Simulation summary

DFT (PBE) predicts that MgZnO2 (No. 8) has a heat of formation of -2.01 eV/atom.
As measured, ScCuO2 (P63/mmc) has a volume of 12.77 Å³/atom (100 K, diffraction). SevenNet-l3i5 (machine-learned potential) gives ScCuO2 (P3m1) a cell volume per atom of 12.0 Å³/atom.
HSE06@PBE predicts that InGaAl2Se6 (No. 8) has a theoretical minimum vertical band gap of 2.093 eV.
PET-MAD-S 1.6+D3(BJ) (machine-learned potential) predicts that B7P3Sb4 (No. 160) has a shear modulus (VRH average) of 104.7 GPa, an isotropic Young's modulus in the Voigt–Reuss–Hill (VRH) scheme of 248.9 GPa, a stiffness matrix element C11 of 278.9 GPa, a stiffness matrix element C12 of 66.59 GPa, a stiffness matrix element C13 of 44.84 GPa and a stiffness matrix element C33 of 329.5 GPa.
PBE+U gives CrVO3 (R32) (+1% biaxial strain in the (0001) plane) (remark: doubtful: the run may have ended in a false, metastable or unconverged electronic or spin state) a maximum site-projected spin moment of 2.814 μ_B.
DFT (PBE) predicts that SrZrFe4 (F-43m) (at 16 GPa) has a theoretical VBM–CBM gap of 0.00 eV.
MACE-MPA-0+D3(BJ) (machine-learned potential) predicts that Mg4AlNbO8 (I-4) has a bulk modulus of 86 GPa.
DFT (PBEsol) gives Pb2TiSnO6 (No. 99) (+2% biaxial strain in (001), no Poisson relaxation) a mean nearest-neighbor separation of 2.095 Å, a d_min(O–first shell) of 1.822 Å and a longest O bond length in the first coordination shell of 2.105 Å.
DFT (PBE) predicts that Ti6Ni7Al16 (No. 225) has a maximum site-projected spin moment of 0.000 μ_B.
EAM (force field) predicts that TaW7 (No. 10) (uniaxially strained by -2.25% along [001]) has an energy difference ΔE with respect to the unstrained lattice of 9.711 meV/atom and a uniaxial normal stress (compression negative) of -8.605 GPa.
PBE+SOC predicts that InGaNAs (No. 156) (+2.4% (0001) biaxial strain) has a theoretical VBM–CBM gap of 0.00 eV.
revPBE predicts that HfTiTe4 (No. 115) (remark: doubtful: it includes the strain energy of another functional's geometry) has a heat of formation of -0.40 eV/atom.
PBEsol+D3(BJ) predicts that ZnSiS3 (No. 9) (+3% axial strain along [001] at fixed cross-section) has a theoretical VBM–CBM gap of 2.43 eV.
SevenNet-l3i5 (machine-learned potential) predicts that KCuAs (P63/mmc) has a lowest zone-centre optic mode frequency (negative when imaginary) of 38.44 1/cm.
Experiment gives MgZn2O3 (alloy, P63mc) a band gap of 3.99 eV (film, optical transmission). HSE06@PBE gives MgZn2O3 (No. 186) a theoretical VBM–CBM gap of 3.19 eV.
DFT (PBE) predicts that Ge2Si (No. 139) has a cell volume per atom of 18.7 Å³/atom.
SevenNet-0 (machine-learned potential) predicts that LuGa3O6 (No. 8) has a shear modulus (VRH average) of 52.46 GPa, an isotropic Young's modulus in the Voigt–Reuss–Hill (VRH) scheme of 139.9 GPa, a VRH Poisson's ratio of 0.334, a longitudinal sound speed in the polycrystalline material of 5.639 km/s, a shear sound speed (polycrystalline) of 2.817 km/s and a Θ_D (elastic) of 410.3 K.
MACE-MPA-0 (machine-learned potential) gives InGaAs2 (No. 156) a heat of formation of -0.27 eV/atom.
DFT (LDA) gives Ga5InN6 (P3m1) an electron effective mass m* of 0.13 mₑ.
DFT (PBE) predicts that Eu2STe (No. 123) (remark: doubtful) has a density of electronic states g(E) within roughly 0.2 eV on either side of the Fermi level of 0.672 states/eV per atom and a spin polarization near the Fermi level of 84.44 %.
DFT (r2SCAN) gives ZrTi2N3 (No. 71) a cell volume per atom of 10.5 Å³/atom.
DFT (PBE) gives monoclinic hafnium dioxide an energy relative to the fluorite phase of -80.35 meV/atom.
DFT (PBE) predicts that Ag3NaCl2Br2 (No. 166) (at 1 GPa) has a theoretical minimum vertical band gap of 1.269 eV.
HSE06@PBE gives GeSi9 (No. 82) (lattice parameters set to SnSi9 values) a theoretical VBM–CBM gap of 1.18 eV.
DFT (LDA) predicts that LaCr2BO6 (No. 155) has a theoretical VBM–CBM gap of 1.19 eV.
DFT (PBE) gives CrMnTe2 (No. 160) (remark: doubtful: the average over energy may be far from the value at the Fermi level itself, and can even change the other way) a spin polarization near the Fermi level of 83.76 %.
In the lab, Co (cubic close-packed (fcc), nanocrystalline, Fm-3m) shows an ordered moment of 1.8 μB (film, 21.6 nm, for Co, 300 K, SQUID magnetometry). DFT (PBE) predicts that face-centered cubic cobalt has a density of electronic states g(E) within roughly 0.2 eV on either side of the Fermi level of 1.178 states/eV per atom, a Fermi velocity averaged over the Fermi surface of 3.730 10⁵ m/s, a spin polarization near the Fermi level of -73.53 % and a maximum site-projected spin moment of 1.738 μ_B.
As measured, Te (P3221) has a bulk modulus of 23 GPa (298 K). PBE+D3(BJ) predicts that trigonal tellurium has a bulk modulus of 36 GPa.
DFT (PBE) gives In2AlN3 (P3m1) a cell volume per atom of 14.2 Å³/atom.
DFT (PBE) gives ZrTi2GeO8 (No. 2) a density of 4.855 g/cc, a mean nearest-neighbor separation of 1.952 Å, an a of 4.677 Å, a lattice parameter b of 5.553 Å, a c lattice constant of 5.568 Å and an average Ge-site bond length (6 nearest neighbors) of 1.941 Å.
PET-OMAD-S+D3(BJ) (machine-learned potential) predicts that Cd2SeTe (No. 115) (-0.8% (001) biaxial strain) (remark: without LO-TO splitting) has an ω_max(Γ) of 183 1/cm.
r2SCAN+SOC predicts that CeIr5 (No. 191) has a heat of formation of -0.39 eV/atom.